Simulation summary

* Ruddlesden-Popper PbBa2O4, under 20 GPa: PBE cell parameter a 4.134 Å, unit cell dimension c 12.91 Å, density 8.218 g/cm³, mean nearest-neighbor separation 2.192 Å, min. O–1NN distance 2.067 Å, first-shell O bond distance (max.) 2.136 Å [lab value: PbBa2O4 (K2NiF4 type, I4/mmm) at ambient pressure: a = 4.296, c = 13.3 Å; PbBa2O4 (tetragonal, I4/mmm) at ambient pressure: density 7.34 g/cm³]
* Zn2Na2CSe [P4mm], +2.4% strain along [001], no Poisson relaxation: PBEsol calculated band-gap energy 0.49 eV
* HfSiO4 [Ima2], under uniaxial strain of +1% in the [100] direction: PBE CBM effective mass 0.77 mₑ
* Sn7Ge3Pb2 [P3m1]: MACE-MPA-0 (machine-learned potential) incompressibility 34 GPa
* L10 ZnPd, under uniaxial strain of -2% in the [100] direction: MACE-MPA-0 (machine-learned potential) lowest zone-center optical phonon frequency (negative if imaginary) 144.2 cm-1
* HfTa5N6 [P-62m]: PBEsol average DOS within approximately ±0.4 eV of the Fermi level 0.133 states/eV per atom
* PdBa4O6 [R-3c], ε_biax = +2.4% in the (10-10) plane: HSE06@PBE calculated Eg (direct) 2.879 eV
* Ti2SrBaO6 [P4/mmm], +3% (001) biaxial strain, out-of-plane dimension fixed: LDA (remark: doubtful) directionally averaged hole effective mass (harmonic mean) 1.165 mₑ
* SnEuO2S [P4/mmm]: PBEsol (remark: doubtful) average DOS within approximately ±0.2 eV of the Fermi level 0.574 states/eV per atom, spin polarization near the Fermi level 93.04 %
* Sn2PbBaO6 [Pm]: PBEsol density 8.059 g/cm³, mean nearest-neighbor separation 2.166 Å, cell parameter a 4.119 Å, lattice constant b 5.816 Å, unit cell dimension c 5.832 Å, conventional unit cell angle β 90.28 °
* Zn3CdO4 [Pm], ε_biax = -3% in the (001) plane: HSE06 (remark: doubtful: it includes the strain energy of another functional's geometry) E_strain 1.887 meV per atom
* Mg2CaSb2 [P-3m1]: PET-MAD-S 1.6 (machine-learned potential) volume per atom 28.4 Å³ per atom [lab value: volume 28.51 Å³/atom (diffraction)]
* AlGaSe3 [R3c]: MACE-MPA-0 (machine-learned potential) (remark: without LO-TO splitting) highest phonon wavenumber at q = 0 (without LO–TO splitting) 267 cm-1
* AsTaBr8 [P2/m]: PBE+D3(BJ) mean distance between the arsenic site and the 6 closest atoms 2.696 Å
* FeMg2Ba2F10 [C2/m]: PBE+U cell parameter a 18.72 Å, lattice constant b 6.033 Å, unit cell dimension c 8.083 Å, conventional unit cell angle β 112.2 °
* Pd2Co2Fe3 [R3m], under uniaxial strain of -1.2% in the [0001] direction: SevenNet-0 (machine-learned potential) E_strain 1.667 meV per atom, applied uniaxial stress (σ > 0 for tension) -3.352 GPa
* Fe3Mo3ZrSi6 [Cmm2], under 5 GPa: PBE (remark: not the ground state) volume per atom 14.0 Å³ per atom
* CuAg2Co3 [P3m1], ε_biax = -0.8% in the (0001) plane: PBE net spin moment 0.81 Bohr magnetons per atom
* ε-Cu3Sb [Pmmn]: MACE-MPA-0 (machine-learned potential) volume per atom 15.0 Å³ per atom
* Hg2PbS2Se [P3m1]: HSE06 calculated Eg (direct) 0.716 eV
* CuSbPCl [P3m1]: optB88-vdW formation energy per atom -0.31 eV atom⁻¹
* Bi2Mg2Sr [P-3m1]: PBE CBM effective mass 0.03 mₑ
* MoTiZr2Se8 [P2/m], under uniaxial strain of -3% in the [010] direction: PBE+D3(BJ) calculated band-gap energy 0.00 eV
* GaInPAs [P3m1]: LDA volume per atom 23.5 Å³ per atom